Computed values

In2GaAlSb4 in Cm
functional: DFT-r2SCAN
ρ: 5.265 g/cm^3
mean distance to the closest neighbouring atom: 2.708 Å
cell length a: 14.89 Å
unit-cell edge length b: 4.489 Å
c-axis lattice parameter: 7.795 Å
angle between the a and c axes of the conventional cell: 99.92 °

lead gallium niobium oxide (Pb2GaNbO6) in P4/mmm
functional: DFT-PBE
ρ: 8.600 g/cm^3
mean distance to the closest neighbouring atom: 2.132 Å
cell length a: 4.017 Å
c-axis lattice parameter: 8.054 Å
Ga-site bond length averaged over the 6 nearest neighbours: 2.021 Å

Ga5N2P3 in Imm2
functional: DFT-PBEsol
ρ: 4.824 g/cm^3
mean distance to the closest neighbouring atom: 2.103 Å
cell length a: 3.574 Å
unit-cell edge length b: 18.18 Å
c-axis lattice parameter: 4.974 Å
mean radius of the first coordination shell around the gallium site: 2.120 Å

intermetallic TiNbCu4Al2 in P4/mmm
functional: DFT-PBE
ρ: 6.649 g/cm^3
mean distance to the closest neighbouring atom: 2.614 Å
cell length a: 4.273 Å
c-axis lattice parameter: 6.139 Å
Cu-site bond length averaged over the 8 nearest neighbours: 2.631 Å

lanthanum thallium carbide (La3TlC) in Pm-3m
functional: DFT-PBEsol
ρ: 7.641 g/cm^3
mean distance to the closest neighbouring atom: 2.795 Å
cell length a: 5.162 Å
Tl-site bond length averaged over the 12 nearest neighbours: 3.650 Å

cubic ZrO2 in Fm-3m
functional: DFT-PBEsol
ρ: 6.341 g/cm^3
mean distance to the closest neighbouring atom: 2.188 Å
cell length a: 5.054 Å
closest interatomic contact involving zirconium: 2.188 Å
expt.: density 5.89 g/cm³ (cubic, single crystal, synthetic gem cubic zirconia), a = 5.09 Å (cubic fluorite, extrapolated to 0 K)

intermetallic Ag3Sn in Fm-3m
functional: DFT-PBEsol
ρ: 10.10 g/cm^3
mean distance to the closest neighbouring atom: 2.869 Å
cell length a: 6.627 Å
Ag-site bond length averaged over the 8 nearest neighbours: 2.869 Å
expt.: Ag3Sn (Pmmn): density 9.83 g/cm³ (aged filings)

ZrCrN2 in P-3m1
functional: DFT-PBEsol
remark: not the ground state
ρ: 6.833 g/cm^3
mean distance to the closest neighbouring atom: 2.143 Å
cell length a: 3.010 Å
c-axis lattice parameter: 5.305 Å
Cr-site bond length averaged over the 6 nearest neighbours: 2.097 Å

zirconium niobium carbide (Zr2Nb4C3) in P-3m1
functional: DFT-PBE
ρ: 7.218 g/cm^3
mean distance to the closest neighbouring atom: 2.220 Å
cell length a: 3.185 Å
c-axis lattice parameter: 15.45 Å
Zr-site bond length averaged over the 3 nearest neighbours: 2.295 Å

WTa6 in Fmmm
functional: DFT-PBEsol
ρ: 17.35 g/cm^3
mean distance to the closest neighbouring atom: 2.796 Å
cell length a: 3.252 Å
unit-cell edge length b: 4.639 Å
c-axis lattice parameter: 32.23 Å
Ta-site bond length averaged over the 8 nearest neighbours: 2.831 Å

SiGeO4 in Cmmm
functional: DFT (LDA)
ρ: 5.401 g/cm^3
mean distance to the closest neighbouring atom: 1.797 Å
cell length a: 6.014 Å
unit-cell edge length b: 6.075 Å
c-axis lattice parameter: 2.773 Å
Si-site bond length averaged over the 6 nearest neighbours: 1.788 Å

Sm2Hf2O7 in Fd-3m
functional: DFT-PBE
ρ: 8.453 g/cm^3
mean distance to the closest neighbouring atom: 2.147 Å
cell length a: 10.65 Å
Sm-site bond length averaged over the 8 nearest neighbours: 2.512 Å
expt.: a = 10.584 Å (polycrystal, 295 K, synchrotron X-ray diffraction)

tin oxide (SnO2) in P6_222
functional: DFT-r2SCAN
ρ: 3.650 g/cm^3
mean distance to the closest neighbouring atom: 1.928 Å
cell length a: 5.999 Å
c-axis lattice parameter: 6.600 Å
Sn-site bond length averaged over the 4 nearest neighbours: 1.928 Å
expt.: SnO2 (P42/mnm): density 6.99 g/cm³

tantalum vanadium titanium carbide (Ta2V2TiC5) in I4/mmm
functional: DFT-r2SCAN
ρ: 9.311 g/cm^3
mean distance to the closest neighbouring atom: 2.100 Å
cell length a: 3.074 Å
c-axis lattice parameter: 21.58 Å
V-site bond length averaged over the 6 nearest neighbours: 2.159 Å

tin zirconium oxide (SnZrO3) in R3m
functional: DFT-PBEsol
ρ: 5.927 g/cm^3
mean distance to the closest neighbouring atom: 2.061 Å
cell length a: 5.882 Å
c-axis lattice parameter: 7.237 Å
O-site bond length averaged over the 3 nearest neighbours: 2.150 Å

wurtzite ZnS, started as wurtzite
functional: DFT-r2SCAN
ρ: 4.134 g/cm^3
mean distance to the closest neighbouring atom: 2.333 Å
cell length a: 3.805 Å
c-axis lattice parameter: 6.245 Å
closest interatomic contact involving zinc: 2.333 Å
expt.: density 4.09 g/cm³ (wurtzite 2H, X-ray density), a = 3.84, c = 6.28 Å (wurtzite)